Simulation summary

We ran HSE06 hybrid DFT on LiSrAlF6 (LiSAF) and found that its calculated band gap Eg is 9.68 eV. Measurements on it find an optical gap of 10.4 eV (optical absorption edge).
When LaCI (space group #12) is calculated with r²SCAN+rVV10, the calculated band gap Eg is 0.00 eV. Experiment gives it a band gap of 0 eV (a metal, no gap).
When Ni11Ga9 (space group #83) (no spin) is calculated with r2SCAN meta-GGA, the calculated band gap Eg is 0.00 eV.
We ran HSE06 hybrid DFT on CaBe2AsP (space group P3m1) and found that its calculated band gap Eg is 1.24 eV.
We ran HSE06 hybrid DFT on InGaSiS4 (space group #82) and found that its calculated band gap Eg is 2.77 eV.
When BiRhO3 (space group Pnma) is calculated with HSE06 hybrid DFT, the calculated band gap Eg is 1.71 eV. As measured, it has a band gap of 1.3 eV (powder, diffuse reflectance).
When ThNBr (space group #129) is calculated with vdW-DF-cx, the calculated band gap Eg is 2.39 eV.
We ran HSE06 hybrid DFT on LiTl2YCl6 (space group Fm-3m) and found that its calculated band gap Eg is 5.32 eV.
When RbCaBi (space group #62) is calculated with r²SCAN+rVV10, the calculated band gap Eg is 1.37 eV.
When NaMnH3 (space group #12) is calculated with r2SCAN meta-GGA, the calculated band gap Eg is 0.72 eV.
When NaB2F7 (space group #148) is calculated with DD-r²SCANH, the calculated band gap Eg is 16.04 eV.
When MnCrVO4 (space group #74) is calculated with r2SCAN meta-GGA, the calculated band gap Eg is 0.67 eV.
We ran HSE06 hybrid DFT on SnCl2 (space group #8) and found that its calculated band gap Eg is 3.76 eV. When SnCl2 (Pnma) is measured, the band gap is 3.9 eV.
We ran r2SCAN meta-GGA on CsSrSF (space group P4/nmm) and found that its calculated band gap Eg is 2.97 eV.
We ran HSE06 hybrid DFT on Li2MgS2 (space group P-3m1) and found that its calculated band gap Eg is 4.63 eV.
When Ge2H3ICl2 (space group #1) is calculated with HSE06 hybrid DFT, the calculated band gap Eg is 3.96 eV.
We ran HSE06 hybrid DFT on MgBe2H6 (space group #22) and found that its calculated band gap Eg is 6.04 eV.
We ran HSE06 hybrid DFT on NaSbTe2 (space group #166) and found that its calculated band gap Eg is 1.17 eV. Experiment gives NaSbTe2 (alloy, Fm-3m) a band gap of 0.47 eV.
We ran HSE06 hybrid DFT on BeTe (space group #129) and found that its calculated band gap Eg is 2.66 eV. Experimentally, BeTe (zincblende, F-43m) has a band gap of 2.7 eV.
When Y2AgAu4In (space group #166) is calculated with r2SCAN meta-GGA, the calculated band gap Eg is 0.00 eV.
We ran GW (G0W0@r²SCAN) on RbTaF6 (space group #148) (start: r²SCAN) and found that its calculated band gap Eg is 11.11 eV.
When beta-Ca3N2 is calculated with HSE06 hybrid DFT, the calculated band gap Eg is 1.72 eV. Experimentally, Ca3N2 (α, anti-bixbyite, Ia-3) has a band gap of 1.55 eV.
When B2 ScMg (space group Pm-3m) (no spin) is calculated with r2SCAN meta-GGA, the calculated band gap Eg is 0.00 eV.
When Na2PdC2 (space group #123) is calculated with HSE06 hybrid DFT, the calculated band gap Eg is 0.00 eV. In experiments on Na2PdC2 (P-3m1), the smallest direct gap is 2.09 eV (powder, diffuse reflectance).
When Ti3Nb5 (space group #229) is calculated with DFT (PBE), the calculated band gap Eg is 0.00 eV.
We ran DFT (PBE) on Lu2Ni7 (space group #166) and found that its calculated band gap Eg is 0.00 eV.
We ran r2SCAN meta-GGA on Gd2TiPt5Se (space group #139) and found that its calculated band gap Eg is 0.00 eV.
When Ca3LaSbTe3 (space group #123) is calculated with HSE06 hybrid DFT, the calculated band gap Eg is 0.49 eV.
We ran r2SCAN meta-GGA on La2Pt2O5 (space group #84) and found that its calculated band gap Eg is 2.05 eV.
When K2CoS2 (space group #72) is calculated with r²SCAN+rVV10, the calculated band gap Eg is 1.58 eV.
When cubic perovskite TlCdF3 is calculated with HSE06 hybrid DFT, the calculated band gap Eg is 5.49 eV.
We ran DFT (PBE) on Nb3Ni5Sb5 (space group #44) and found that its calculated band gap Eg is 0.00 eV.